Computed values

r²SCAN predicts that N substituting for O (next to 1 W) in WO3 (P-421m) (8.33% N) has a lattice constant a of 7.650 Å, a lattice constant c of 3.869 Å, a mean distance from the doped site to its nearest neighbour of 1.914 Å and a change in volume per atom of 0.939 %.

LDA gives B<sub>2</sub>SbAs (P-4m2) a volume of 15.3 Å³/atom.

PET-OMat-S (machine-learned potential) predicts that Ca<sub>4</sub>IBr<sub>7</sub> (Cm) has a shear modulus (Hill average) of 10.04 GPa, a Young's modulus (Hill average) of 26.40 GPa, a highest zone-centre vibration of the computed cell of 206.5 cm⁻¹, an energy of mixing from CaBr2 and CaI2 in the Pnnm structure of 5.176 meV/atom, a Poisson's ratio (Hill average) of 0.315 and a longitudinal speed of sound in a polycrystal of 3.356 km/s.

PBE gives Hf5N5SO (Cm) a density of states within about 0.4 eV of the Fermi level of 0.111 states/eV per atom and an energy of mixing from Hf5N5O2 and Hf5N5S2 in the C2/m structure of 40.68 meV/atom.

PBE gives the (0001) surface plane of InGaO<sub>3</sub> (R-3) (9.4 Å thick) (remark: doubtful: it includes the strain energy of another functional's geometry) a surface energy of 1.11 J/m2.

TPSS gives VAlSb (P3<sub>1</sub>12) a magnetic moment of 0.19 μB/atom.

PW91 gives the (100) surface plane of In<sub>2</sub>AlP<sub>3</sub> (I-4m2) (8.1 Å thick) an ionization potential of 5.22 eV.

PBEsol predicts that GeSiCSn (P3m1) has a formation energy of 0.39 eV/atom.

r²SCAN gives the (100) surface of HgSO4 (Pmn21) (9.8 Å film) a surface energy of 0.39 J/m2.

LDA gives Na substituting for Hf (Na<sub>Hf</sub>) (site 2 of 2) in Hf<sub>2</sub>TiNbN<sub>4</sub> (Pmn2<sub>1</sub>) (dopant: Na, 25%) a density of states within about 0.4 eV of the Fermi level of 0.279 states/eV per atom.

optB86b-vdW predicts that a 2D sheet of InGaSSe (R3m) (number of layers: 4) (remark: doubtful) has an electron affinity of 4.25 eV.

r2SCAN0 predicts that a neutral Sb-on-In antisite (site 5 of 5) in In5P4Sb (Cm) (30-atom cell) has a calculated widest gap near the Fermi level of 0.853 eV and a calculated gap between filled and empty levels of 0.853 eV.

TPSS gives P substituting for C (P<sub>C</sub>) (site 2 of 5) in SiC (P3m1) (1 out of 20) a calculated widest gap near the Fermi level of 0.828 eV and a calculated gap between filled and empty levels of 0.000 eV. Experiment gives undoped SiC (phase not stated) a band gap of 3.0 eV (indirect).

PBEsol predicts that the (100) surface plane of Au<sub>3</sub>In (Pmmn) (7.1 Å thick) has a work function of 4.88 eV.

revTPSS gives the (11-20) surface plane of BaSrF<sub>4</sub> (R-3m) (8.6 Å thick) (remark: doubtful: it includes the strain energy of another functional's geometry) a surface energy of 0.42 J/m2.

r²SCAN gives the (110) surface plane of Li<sub>4</sub>C<sub>2</sub>PN<sub>3</sub> (Amm2) (8.0 Å thick) an ionization potential of 5.09 eV.

PBE+D3(BJ) predicts that TaVO<sub>5</sub> (P2<sub>1</sub>/m) has a mean spacing of the layers of 6.998 Å.

HSE06@PBE predicts that the (110) surface of Ba2YTaO6 (Fm-3m) (6.0 Å film) has a calculated smallest direct gap of 3.628 eV. Experimentally, bulk Ba2YTaO6 (Fm-3m) has a band gap of 4.6 eV (powder, diffuse reflectance).

PBE predicts that the (0001) surface of Lu2S3 (R-3c) (12.0 Å film) has an ionization potential of 7.13 eV.

PBE gives a neutral Si-site vacancy (V<sub>Si</sub>) (site 1 of 2) in GeSi<sub>3</sub>O<sub>8</sub> (Cmmm) (periodic cell with 24 atoms) (remark: doubtful: the moment doesn't fit the electron count, so bands are partly filled on this k-mesh) a net spin moment of the cell of 3.647 μB and a largest spin moment on one atom of 0.423 μB.

PBEsol gives Cd<sub>2</sub>NF (R-3m) a volume of 14.1 Å³/atom.

PBEsol predicts that the (001) surface of MgNiTe4 (P21/c) (6.7 Å film) has a surface energy of 0.26 J/m2.

PBEsol gives the (110) surface plane of β-cristobalite SiO<sub>2</sub> (I-42d) (7.1 Å thick) an ionization potential of 8.12 eV. When SiO2 (amorphous) is measured, the ionisation energy is 9.4 eV.

LDA gives the (10-10) surface plane of RuNiSi (P-62m) (17.3 Å thick) a calculated band gap of 0.00 eV.